Calculated properties

We ran r2SCAN meta-GGA on barium tellurite (space group P41, #76) and found that its E_f is -2.06 eV atom⁻¹. We ran DFT (PBEsol) on Ni3Ge2 (space group P-6m2, #187) and found that its E_f is -0.32 eV atom⁻¹. When Bi2Cu3PdO7 (space group P2/m, #10) is calculated with r2SCAN meta-GGA, the bulk modulus K is 143 GPa. We ran r2SCAN with independent particles and HSE06's gap, at long wavelengths on HfTiSn2O6 (space group R3, #146) and found that its long-wavelength birefringence in the independent-particle approximation is 0.097 and its static refractive index in the independent-particle approximation is 2.03. We ran Boltzmann equation in r2SCAN+U on delafossite copper scandium oxide (space group R-3m, #166) (temperature: 300, grain: 20) and found that its average lattice thermal conductivity at 300 K from the Boltzmann transport equation with r2SCAN+U is 24.47 W m-1 K-1, its r2SCAN+U BTE phonon thermal conductivity κph in the direction of poorest heat conduction at 300 K is 20.50 W m-1 K-1, its average frequency-normalised phonon broadening at 300 K from r2SCAN+U Boltzmann transport calculations is 1.60 %, its coherence fraction κC/κL at 300 K (r2SCAN+U, BTE) is 0.62 % and its average lattice thermal conductivity at 300 K for a grain size of 20 nm (r2SCAN+U) is 8.0 W m-1 K-1. When Ni3InGa2 (space group P6/mmm) is calculated with r2SCAN meta-GGA, the bulk modulus K is 134 GPa. We ran r2SCAN meta-GGA on MnFeAl2 (space group Pmmm, #47) and found that its E_f is -0.26 eV atom⁻¹. When aluminum orthoborate (space group P6322, #182) is calculated with DD-RSH-CAM, the offset of the lowest direct gap above the band gap calculated with DD-RSH-CAM is 0.43 eV. Measurements on Mo2Ga2C (P63/mmc) find a band gap of 0 eV (metallic, no gap). When Mo2Ga2C (space group P63/mmc) is calculated with r2SCAN meta-GGA, the calculated band gap is 0.00 eV. In experiments on ThNiSn (F-43m), the volume is 23.35 Å³/atom (diffraction). When ThNiSn (space group F-43m) is calculated with r2SCAN meta-GGA, the volume is 23.5 A^3/atom. When chromium niobate (space group I41md, #109) (gap: HSE06, wavelength: 193, thickness: 500) is calculated with r2SCAN+U with independent particles and HSE06's gap, at long wavelengths, the static refractive index in the independent-particle approximation is 2.31 and the long-wavelength birefringence in the independent-particle approximation is 0.104. When Sm4Cu3MoO12 (space group P21/m, #11) is calculated with r2SCAN+U (remark: 4f moments left out), the net spin moment is 0.00 μ_B/atom.